First-principles data

With RPBE, we obtain for MnNa6Te4 [No. 186] (spins alternating (0001) planes) (remark: doubtful: it includes the strain energy of another functional's geometry) an energy relative to the ferromagnetic start of 0.58 meV per Mn atom.
With GGA-PBE, we obtain for Ba2BiO6Ta [No. 123] (at 7.5 GPa) (remark: doubtful) a density of states within about 0.2 eV of the Fermi level of 0.094 states/eV per atom.
With GGA-PBE, we obtain for Ga3Te [No. 225] (remark: doubtful) a mean Fermi velocity of 8.985 10⁵ m/s.
Calculations on ordered Cd0.5Zn0.5S [No. 156] (-1% biaxial strain in the (11-20) plane) with Stillinger-Weber (force field) yield a volume of 21.9 Å³/atom.
With GGA-PBE, we obtain for La2YAlO6 [Pm] a mean distance from the Al site to its 5 nearest neighbours of 1.933 Å.
Calculations on CuCrO2 [C2/m] (+1% biaxial strain in the (001) plane) with GGA-PBEsol yield a largest spin moment on one atom of 2.688 μB, an energy relative to the unstrained cell of 1.031 meV/atom and a mean in-plane stress, positive in tension of 1.880 GPa. As measured, unstrained CuCrO2 (R-3m) has an ordered moment of 2.8 μB (single crystal, for Cr, 5 K, neutron diffraction).
With GGA-PBE, we obtain for wurtzite Si0.5Ge0.5 [No. 186] (+2% uniaxial strain along [1-100]) an energy relative to the unstrained cell of 3.912 meV/atom and a uniaxial stress, positive in tension of 2.846 GPa.
Calculations on CaF2-type nickel disilicide (-2% uniaxial strain along [111]) with GFN1-xTB (tight binding) yield a lowest optical phonon at the zone centre (negative if imaginary) of 174.0 cm⁻¹.
Calculations on wurtzite indium(III) arsenide [No. 186] (+1% biaxial strain in the (0001) plane) with GFN1-xTB (tight binding) (remark: without LO-TO splitting) yield a highest zone-center phonon frequency of 228 cm-1. Experiment gives InAs (P63mc) a highest zone-centre phonon of 217.2 cm⁻¹ (nanostructure, 78 K, Raman scattering).
With PET-OMat-S (machine-learned potential), we obtain for CoFeNi [No. 107] (remark: without LO-TO splitting) a highest zone-center phonon frequency of 262 cm-1.
Calculations on CoMgO2 [No. 156] with r²SCAN (remark: not the ground state) yield a net magnetic moment of 0.75 μB/atom.
With WC, we obtain for Cd2MgS3 [No. 156] (+3.6% biaxial strain in the (0001) plane) a mean electron effective mass of 0.15 m_e.
With GGA-PBEsol, we obtain for Al2B2GaN5 [No. 160] a lowest optical phonon at the zone centre (negative if imaginary) of 112.1 cm⁻¹, a mean electronic relative permittivity of 5.068, a long-wavelength refractive index (mean over directions) of 2.251 and a birefringence (extraordinary less ordinary index) of -0.018.
With rVV10, we obtain for PdPtSe4O10 [P-1] (+2.4% uniaxial strain along [001]) a volume of 15.0 Å³/atom.
Calculations on ordered CdS0.5Te0.5 [No. 8] with PET-OMat-S (machine-learned potential) yield a formation energy of -0.52 eV/atom.
With DFT-LDA, we obtain for rock-salt lithium fluoride (at 20 GPa) a mean electron effective mass of 1.18 m_e.
Calculations on alpha-cesium lead tribromide with PBE0@PBE yield a calculated smallest direct gap of 3.015 eV.
Calculations on Mo2Se3Te [P3m1] (+0.8% biaxial strain in the (0001) plane) with PBE+D3(BJ) yield a calculated smallest direct gap of 1.032 eV. In the lab, Mo2Se3Te (alloy, P63/mmc) shows an optical gap of 1.42 eV (1 layer, photoluminescence peak).
With GGA-PBE, we obtain for ordered Cd0.5Hg0.5S [No. 25] (-3% biaxial strain in the (100) plane, other dimensions held) (remark: doubtful: the gap is so narrow that the bands may be inverted) a hole mass (harmonic mean over directions) of 0.132 m_e.
Calculations on Hg2Se3Zn [No. 119] with GGA-PBE yield a formation energy of -0.38 eV/atom.
Calculations on a 2D form of ordered In0.75Ga0.25S (-0.5% biaxial strain in its plane) with PBE+D3 (remark: doubtful) yield an electron affinity of 4.22 eV.
Calculations on PbZrO3 [P4mm] (+1.2% biaxial strain in the (100) plane) with rVV10 yield a volume of 15.2 Å³/atom. As measured, unstrained PbZrO3 (Pbam) has a volume of 14.27 Å³/atom (100 K, diffraction).
With GGA-PBE, we obtain for SnGe2Si3N8 [Pm] (-2.4% biaxial strain in the (010) plane) a volume of 11.7 Å³/atom.
With PET-MAD-S 1.6 (machine-learned potential), we obtain for P2RuZn [No. 160] a shear modulus (Hill average) of 6.62 GPa, a Young's modulus (Hill average) of 19.43 GPa, an elastic constant C11 of 124.4 GPa, an elastic constant C12 of 107.4 GPa, an elastic constant C13 of 76.60 GPa and an elastic constant C33 of 115.1 GPa.
Calculations on ordered Mg0.375Cd0.625O [No. 6] with SevenNet-0 (machine-learned potential) yield a formation energy of -1.61 eV/atom.
With DFT-LDA, we obtain for MoNbSe2Te2 [No. 6] a volume of 22.8 Å³/atom.
Calculations on BMnN2 [No. 187] with rev-vdW-DF2 yield a density of 3.134 g/cm³, a mean distance to the nearest neighbour of 1.629 Å, a lattice constant a of 2.822 Å, a lattice constant c of 7.202 Å and a mean distance from the Mn site to its 3 nearest neighbours of 1.629 Å.
Calculations on MgO [Fm-3m] (+2.4% biaxial strain in the (001) plane, other dimensions held) with GW (G0W0@PBEsol) yield a calculated smallest direct gap of 6.347 eV. In the lab, unstrained MgO (magnesia, Fm-3m) shows a band gap of 7.8 eV.
Calculations on Se4VW [No. 187] (-0.75% uniaxial strain along [1-100]) with PBE+D3(BJ) yield a net magnetic moment of 0.14 μB/atom.
With GGA-PBEsol, we obtain for ordered Sn0.25Ge0.375Si0.375 [No. 6] (remark: doubtful) a density of states within about 0.2 eV of the Fermi level of 0.073 states/eV per atom.
With TPSS, we obtain for C2GeSi [C2/m] (at 6 GPa) a density of states within about 0.2 eV of the Fermi level of 0.153 states/eV per atom.
Calculations on CdMgSe4Sn2 [No. 65] (+1.6% uniaxial strain along [001]) with GGA-PBE yield a calculated band gap of 0.00 eV.